Task: estimate the rev-vdW-DF2+U result for spinel MgV<sub>2</sub>O<sub>4</sub> in Fd-3m (-1.6% uniaxial strain along [001]) (remark: not the ground state).
Answer: density of states within about 0.4 eV of the Fermi level 0.438 states/eV per atom, spin polarisation near the Fermi level 100 % and largest spin moment on one atom 1.894 μB
In the lab, MgV2O4 (Fd-3m) shows an ordered moment of 0.47 μB (for V, the component along c, at a low temperature, by neutron diffraction, on a single crystal).

Q: What does rev-vdW-DF2 give for Zn<sub>3</sub>Ge in Pm-3m?
A: The density of states within about 0.2 eV of the Fermi level is 0.369 states/eV per atom.

Task: estimate the HSE06 hybrid DFT result for Mg<sub>3</sub>WP<sub>3</sub> in Cmcm.
Answer: volume 18 Å³/atom

Q: What does rVV10 give for CO2 in R-3c (remark: without LO-TO splitting)?
A: The top optical phonon is 2312 cm-1.
Experimentally, CO2 (alpha-CO2 (cubic), Pa-3) has a highest zone-centre phonon of 2344 cm⁻¹ (film, 65 K, infrared transmission spectroscopy).

Q: What does DFT (PBEsol) give for ScPt<sub>5</sub>Al<sub>2</sub> in I4/mmm?
A: The energy of formation is -1.1 eV/atom.

Q: What does rev-vdW-DF2 give for AgCuAsO<sub>4</sub> in I-4?
A: The largest spin moment on one atom is 0.535 μB.

Task: estimate the PET-MAD-S 1.6 (machine-learned potential) result for LiYS<sub>2</sub> in P4/mmm.
Answer: energy of formation -2.1 eV/atom

Q: What does r2SCAN meta-GGA give for Cu<sub>3</sub>GeS<sub>4</sub> in I-42m (on the lattice of Ag3GeS4) (remark: doubtful)?
A: The phonon-limited resistivity at 300 K is 126 μΩ cm.

Task: estimate the HSE06 hybrid DFT result for La<sub>2</sub>RhC in Immm.
Answer: computed band gap 0.0 eV

Q: What does PET-MAD-S 1.6 (machine-learned potential) give for Zr3N2 in R-3m (at 4.5 GPa)?
A: The lowest optical phonon at the zone centre (negative if imaginary) is 83.86 cm⁻¹.

Task: estimate the MACE-MPA-0 (machine-learned potential) result for ordered Ge<sub>0.25</sub>Sn<sub>0.75</sub> in I-42d.
Answer: volume 32 Å³/atom

Q: What does N12-SX give for FeAuF<sub>6</sub> in R-3 (+0.8% biaxial strain in the (10-10) plane)?
A: The largest spin moment on one atom is 4.146 μB.

Q: What does GW (G0W0 from HSE06) give for Al<sub>3</sub>ScO<sub>6</sub> in R-3?
A: The computed smallest direct gap is 7.338 eV.

Q: What does HSE06 hybrid DFT give for Nb<sub>2</sub>Ta<sub>2</sub>CN<sub>2</sub> in Imm2?
A: The density of states within about 0.2 eV of the Fermi level is 0.353 states/eV per atom.

Task: estimate the HSE06 hybrid DFT result for ordered Si<sub>0.75</sub>Ge<sub>0.25</sub>C in P-43m (remark: doubtful: it includes the strain energy of another functional's geometry).
Answer: energy of mixing from SiC and GeC in the F-43m structure 6.029 meV/atom

Q: What does optB88-vdW give for Sr<sub>4</sub>Pd<sub>4</sub>SbAs<sub>3</sub> in Imm2?
A: The energy of formation is -0.9 eV/atom.